First-principles data

Q: What does DFT-LDA give for Mo2Se3Te (space group P3m1) (-1.5% biaxial strain in the (0001) plane)?
A: The harmonic mean of the directional hole effective masses is 1.580 m0, the elastic strain energy is 6.715 meV per atom and the average in-plane stress (tensile positive) is -3.439 GPa.

Q: What does vdW-DF2 give for ZnPbSSe (space group P3m1) (uniaxial strain ε = +1.5% along [1-100]) (remark: doubtful: the gap is so narrow that the bands may be inverted)?
A: The harmonic mean of the directional hole effective masses is 0.307 m0.

Task: estimate the DFT (PBEsol) result for ZnMgGe2O6 (space group R3).
Answer: harmonic mean of the directional hole effective masses 2.232 m0

Q: What does GLLB-SC give for InGa2P3 (space group P3m1) (+1.5% biaxial strain in the (0001) plane)?
A: The harmonic mean of the directional hole effective masses is 0.237 m0.

Task: estimate the DFT (PBEsol) result for Sn2ZnHgO6 (space group R3) (+2.4% biaxial strain in (0001), no Poisson relaxation) (remark: doubtful).
Answer: harmonic mean of the directional hole effective masses 3.668 m0

Task: estimate the DFT (PBEsol) result for AlIn2P2As (space group Imm2) (uniaxial strain ε = -3% along [010]).
Answer: harmonic mean of the directional hole effective masses 0.180 m0, elastic strain energy 6.748 meV per atom and σ (uniaxial, tension positive) -2.953 GPa

Q: What does DFT (PBEsol) give for a sheet of BiSbTe3?
A: The harmonic mean of the directional hole effective masses is 0.685 m0.

Task: estimate the DFT (PBE) result for Pb2HfZrO6 (space group P4/mmm) (remark: doubtful).
Answer: harmonic mean of the directional hole effective masses 1.752 m0

Task: estimate the TPSS result for cubic rubidium cadmium fluoride ([001], [110] shear strain component = +0.75%) (remark: doubtful).
Answer: harmonic mean of the directional hole effective masses 1.037 m0

Task: estimate the DFT (PBEsol) result for a 2D sheet of ScSbSeTe2 (biaxial in-plane strain ε = +4%).
Answer: harmonic mean of the directional hole effective masses 0.217 m0, elastic strain energy 22.56 meV per atom and average in-plane stress (tensile positive) 2.880 N/m

Q: What does GLLB-SC give for PbZrO3 (space group Amm2)?
A: The harmonic mean of the directional hole effective masses is 0.701 m0.

Task: estimate the DFT (PBE) result for NaLiS2 (space group P63/mmc) (-1.6% uniaxial strain along [1-100]).
Answer: harmonic mean of the directional hole effective masses 0.708 m0

Task: estimate the DFT (PBE) result for rhombohedral lanthanum ferrite (space group R-3c) (under biaxial strain of -3% in the (0001) plane).
Answer: harmonic mean of the directional hole effective masses 0.543 m0, maximum local spin moment 3.677 μB, elastic strain energy 23.85 meV per atom and average in-plane stress (tensile positive) -10.35 GPa
Experimentally, unstrained LaFeO3 (orthorhombic perovskite, Pnma) has an ordered moment of 3.9 μB (for Fe).

Q: What does DFT (r2SCAN) give for Al2Sc3N5 (space group C2/m)?
A: The harmonic mean of the directional hole effective masses is 0.438 m0.

Task: estimate the MS2 result for SnGeSe4 (space group I-4).
Answer: harmonic mean of the directional hole effective masses 0.522 m0

Task: estimate the LAK result for Al2B3N3P2 (space group Cm) (at 10 GPa).
Answer: harmonic mean of the directional hole effective masses 0.444 m0

Task: estimate the DFT-LDA result for Ga3PAs2 (space group Pmm2) (+1% biaxial strain in the (100) plane).
Answer: harmonic mean of the directional hole effective masses 0.096 m0

Task: estimate the DFT (PBEsol) result for Al3GaSc2N6 (space group Cm) (uniaxial strain ε = +1% along [001]) (remark: doubtful).
Answer: harmonic mean of the directional hole effective masses 4.934 m0

Q: What does DFT (PBEsol) give for yttrium tantalate (space group I-4m2)?
A: The harmonic mean of the directional hole effective masses is 2.857 m0.

Task: estimate the DFT-LDA result for Sn4S3Se5 (space group Cm) (+2% biaxial strain in (100), no Poisson relaxation) (remark: doubtful).
Answer: harmonic mean of the directional hole effective masses 0.662 m0

Q: What does DFT (PBEsol) give for Ca2Cs2Cl5Br (space group Cmmm) (remark: doubtful)?
A: The harmonic mean of the directional hole effective masses is 1.671 m0.

Q: What does PBEsol+U give for Mn2SiMoO7 (space group Cm)?
A: The harmonic mean of the directional hole effective masses is 1.454 m0 and the maximum local spin moment is 4.538 μB.

Task: estimate the DFT (PBE) result for silica (space group I4/mmm) (under biaxial strain of +1% in the (001) plane) (remark: doubtful).
Answer: harmonic mean of the directional hole effective masses 1.651 m0

Task: estimate the DFT (PBEsol) result for cesium thallium trichloride (space group Fm-3m) (under biaxial strain of -1% in the (001) plane).
Answer: harmonic mean of the directional hole effective masses 0.517 m0, elastic strain energy 1.471 meV per atom and average in-plane stress (tensile positive) -0.523 GPa